DFT results

Compound, Symmetry, Method, Bulk modulus [GPa], measured
Na4O3Sn, "Cc, No. 9", r²SCAN, 39, -
KNb2O6Sr, "P4/mmm, No. 123", r²SCAN, 194, -
Ge2TaTi2, "P4/mbm, No. 127", r²SCAN, 163, -
In2Se4Sn, "C2/m, No. 12", r²SCAN+rVV10, 46, -
SrLa2Se4, I-42d, r²SCAN, 58, -
NiAs-type magnesium selenide, -, r²SCAN+rVV10, 68, "MgSe (Fm-3m): bulk modulus 62.8 GPa (powder, energy-dispersive X-ray diffraction under pressure)"
B4CoFe3, "Pm, No. 6", r²SCAN, 238, -
AlVSe2O8, P21/c, r²SCAN+U+rVV10, 48, -
MoTi, "Cmmm, No. 65", r²SCAN, 184, -
Cu2HgPbS2Te2, "C2, No. 5", r²SCAN+rVV10, 57, -
VW, Pm-3m, r²SCAN, 259, -
MnO24P6Zr4, "R-3, No. 148", r²SCAN, 100, -